Simulation summary

According to DFT (LDA), LiYS2 (I41/amd) has a volume of 19 Å³/atom.
At the DFT-HSE06 level, BaZnOS (P3m1) shows a volume of 22 Å³/atom. Experimentally, BaZnOS (Cmcm) has a volume of 19.47 Å³/atom (240 K, diffraction).
At the DFT-HSE06 level, Li$_{2}$InCl$_{3}$ (Immm) shows a volume of 23 Å³/atom.
According to DFT-r2SCAN, ordered Ga$_{0.6}$Al$_{0.4}$P$_{0.6}$Sb$_{0.4}$ (Imm2) has a volume of 23 Å³/atom.
At the MACE-MPA-0 (machine-learned potential) level, K2Na2ZrS3Se (Cm) (remark: doubtful: the cells may differ in a second way, such as a distortion that only some of them made, so their differences needn't come from the stated change) shows a volume of 35 Å³/atom.
At the optB88-vdW level, Au$_{2}$Ag$_{8}$InSn (Cm) shows a volume of 19 Å³/atom.
At the DFT-HSE06 level, Au$_{2}$GeSe$_{3}$ (Imm2) shows a volume of 25 Å³/atom.
According to DFT-PBEsol, Ca$_{4}$Au$_{2}$BiP (P2/m) has a volume of 24 Å³/atom.
According to r²SCAN+rVV10, ScAgGa (Cmcm) has a volume of 18 Å³/atom.
According to DFT-PBEsol, otavite (CdCO$_{3}$) (at p = 1.5 GPa) has a volume of 11 Å³/atom. Experimentally, CdCO3 (R-3c) at ambient pressure has a volume of 11.39 Å³/atom (diffraction).
At the GAM level, B2 YAl shows a volume of 22 Å³/atom.
At the BLYP level, TaPd (P4/nmm) (ε_[100] = +1.6%, uniaxial) shows a volume of 18 Å³/atom.